Calculated properties

Calculations on Pb3SnS2Se2 (Pmmm, no. 47) with HSEsol yield a computed Eg^dir of 0.243 eV.
With PBEsol, we obtain for Sn2GeC (I212121, no. 24) ((001)-plane biaxial strain: +3.6%) an atomic volume of 21.4 Å^3/atom.
With PBEsol, we obtain for LiNbO3-type TiFeO3 (+2.25% (0001) biaxial strain, out-of-plane dimension fixed) (remark: doubtful) a DOS within ~0.2 eV of EF of 0.464 states/eV per atom and a spin polarisation of the electronic states near the Fermi level of -100 %.
With LDA, we obtain for Mn4Ni3Pd (Im-3m, no. 229) ((111)-plane biaxial strain: +3%) an atomic volume of 12.2 Å^3/atom.
Calculations on Zr3GeO8 (Pmmm, no. 47) (uniaxial [010] strain of +3%, laterally clamped) with PBE yield an average electron effective mass of 0.32 m₀.
Calculations on LuY2N3 (Immm, no. 71) with MACE-MPA-0 (machine-learned potential) yield an isotropic shear modulus μ (Hill approximation) of 123.3 GPa, a polycrystalline Young's modulus (Hill) of 293.8 GPa, an isotropic Poisson ratio (VRH) of 0.191, a polycrystalline longitudinal elastic wave velocity vl of 6.520 km s⁻¹, an isotropic aggregate VS of 4.029 km s⁻¹ and a Debye temperature derived from elastic moduli of 544.1 K.
With LDA, we obtain for CaCH2O3Cl (C2/m) (-2% biaxial strain in the (001) plane) (remark: doubtful) a hole effective mass mh* harmonically averaged over directions of 2.314 m₀.
With PBEsol, we obtain for K3TaO8 (I-42m, no. 121) ((001)-plane biaxial strain: +0.8%) an average electron effective mass of 1.50 m₀.
Calculations on Mg4VN4 (P-43m, no. 215) with PET-OMat-S (machine-learned potential) yield an isotropic shear modulus μ (Hill approximation) of 75.59 GPa, a polycrystalline Young's modulus (Hill) of 189.0 GPa, a C11 of 238.6 GPa, a C12 of 70.01 GPa, a C44 of 70.28 GPa and an isotropic Poisson ratio (VRH) of 0.250.
Measurements on BaF2 (Fm-3m) find a highest zone-centre phonon of 240.9 cm⁻¹ (fluorite, single crystal, 300 K, Raman spectroscopy). With rev-vdW-DF2, we obtain for frankdicksonite (BaF2) (remark: doubtful; without LO-TO splitting) a maximum zone-center phonon frequency (no LO-TO splitting) of 270 cm⁻¹.
With SevenNet-0 (machine-learned potential), we obtain for CoNiAl2 (P4/mmm) (-1.2% biaxial strain in the (110) plane) an atomic volume of 11.8 Å^3/atom.
With PET-MAD-S 1.6 (machine-learned potential), we obtain for ZrTiSi4 (Amm2) (+0.5% biaxial strain in the (001) plane) an atomic volume of 15.5 Å^3/atom.